Calculated properties

InGaAl3Sb5 (P1), Tl substituting for Al (site 3 of 3), 1 in 9 by MS0 (remark: doubtful: it includes the strain energy of another functional's geometry) => substitution energy E_sub 0.76 eV
(110)-oriented Ag7In3 surface (C2/m, No. 12), film thickness 8.1 Å by BEEF-vdW => electron work function 4.38 eV
Al2Se3 (P3m1, No. 156) by LDA => mean atomic volume 22.0 Å^3/atom [observed: Al2Se3 (Cc): volume = 24.63 Å³/atom (diffraction)]
(110)-oriented BaCd2 surface (Imma, No. 74), film thickness 11.0 Å by PBEsol+D3(BJ) (remark: doubtful: it includes the strain energy of another functional's geometry) => specific surface energy 0.91 J m-2
PdAl2 (Fm-3m, No. 225), lithium at the aluminum position, on 1 of 32 sublattice sites by MS-PBEl (remark: doubtful) => near-Fermi-level density of states (DOS, window half-width ≈ 0.4 eV) 0.352 states/eV per atom
Pd3AuSn2Sb6 (R-3, No. 148), cadmium at the palladium position, on 1 of 6 sublattice sites by r²SCAN => near-Fermi-level density of states (DOS, window half-width ≈ 0.4 eV) 0.440 states/eV per atom
(100)-oriented AgMnO2 surface (C2/m, No. 12), film thickness 10.7 Å by HSE06 (remark: not the ground state) => VBM depth below vacuum 5.79 eV
PdAu4In, slab model of the (100) surface, ~9 Å thick, indexed on the ordered crystal's axes, outermost Au replaced by Cu by HSE06 (remark: doubtful) => near-Fermi-level density of states (DOS, window half-width ≈ 0.2 eV) 0.354 states/eV per atom
Hf2Pt3Ni3 (P63/mmc) by PBEsol => near-Fermi-level density of states (DOS, window half-width ≈ 0.4 eV) 0.212 states/eV per atom
ZrAuInSn (Pmmm, No. 47), neutral vacant gold site, 32 atoms per supercell by r²SCAN => average displacement of first-nearest-neighbor atoms away from the defect site -0.022 angstrom, maximum change in position of a host atom 0.108 angstrom
TaAs (I41md, No. 109), titanium at the tantalum position, on 1 of 18 sublattice sites by vdW-DF2 => calculated energy of the lowest unoccupied state relative to the highest occupied state 0.000 eV
Ag2RhCl6 (R-3, No. 148), neutral interstitial oxygen, 36 atoms per supercell by LDA => near-Fermi-level density of states (DOS, window half-width ≈ 0.4 eV) 0.708 states/eV per atom